Computed values

Within optB88-vdW, ordered Mg₀.₂Zn₀.₈S₀.₂Se₀.₈ (I4̄m2, tetragonal) is found to have a computed smallest valence-to-conduction band gap at the same k-point of 1.454 eV. Within HSE12, Ca2AsPS6 (R3) (-0.5% biaxial strain in the (0001) plane) is found to have a computed E_gap of 3.79 eV. Within PBEsol, Ti5Ga (Cmmm) is found to have a bulk elastic modulus of 122 GPa. Experiment gives AgGaS2 (I-42d) an electronic permittivity of 5.7 (chalcopyrite) and a refractive index of 2.32 (chalcopyrite). chalcopyrite AgGaS2 (I-42d) was studied in r2SCAN, where its one-third of the trace of the high-frequency dielectric tensor equals 6.242 and its long-wavelength refractive index n_∞ averaged over polarisation directions equals 2.498. Within HSE06, GaZrCa (P4/nmm, tetragonal) is found to have a C33 of 67.66 GPa, a C44 of 19.10 GPa, a VRH Poisson's ratio of 0.318, a longitudinal sound velocity v_l (polycrystalline) of 4.221 km s⁻¹, a transverse sound velocity v_t of the polycrystalline aggregate of 2.182 km s⁻¹ and a θ_D from the mean sound velocity of 244.9 K. Within HISS+SOC, Mg2HgZnSe4 (I-42m) is found to have a computed E_gap of 2.40 eV. WNbRuNi (Pmmm) was studied in optPBE-vdW, where its volume equals 14.7 Å^3/atom. Bi2Sb2S2Te3Se (Cm) was studied in HSEsol (remark: doubtful: it includes the strain energy of another functional's geometry), where its mixing enthalpy with respect to Cm BiSbSTe₂ and Cm BiSbSSe₂ equals 15.67 meV atom⁻¹. Within vdW-DF2, CaGeBr₄ (C2/m, monoclinic) (on the lattice of CaGeCl4) is found to have a min. optical phonon freq. at Γ (imag. as negative) of 39.15 cm^-1. Within HSE06, FeScO₃ (R3̄c, rhombohedral) (remark: doubtful: it includes the strain energy of another functional's geometry) is found to have a ΔH_f of -2.56 eV per atom. Experimentally, RhNb3 (Pm-3n) has a = 5.132 Å. Within r2SCAN, RhNb₃ (Pm3̄n, cubic) is found to have an a-axis length of 5.148 Å, a mass per unit volume of 9.291 g cm⁻³, an average distance from each atom to its closest neighbor of 2.650 Å, a shortest Nb–neighbor distance in the first coordination shell of 2.574 Å and a distance from Nb to its farthest first-shell neighbor of 3.152 Å. Within BLYP, WCd₂MgN₄ (I4̄2m, tetragonal) is found to have a directionally averaged hole effective mass (harmonic mean) of 2.406 m_e. Within PBEsol, TaAgTlKSe₄ (I222, orthorhombic) is found to have an average electron effective mass of 0.78 m_e. When unstrained PbO2 (P42/mnm) is measured, the volume is 13.88 Å³/atom (diffraction). Within PET-OMat-S (machine-learned potential), PbO₂ (C2/m, monoclinic) (+1% uniaxial strain along [010]) is found to have a volume of 15.6 Å^3/atom. Within PBEsol, InPd₃ (Pmmn, orthorhombic) is found to have a min. optical phonon freq. at Γ (imag. as negative) of 71.16 cm^-1. Experiment gives Mg2Si (Fm-3m) a volume of 21.34 Å³/atom (diffraction). Within LDA, antifluorite Mg₂Si is found to have a volume of 20.4 Å^3/atom.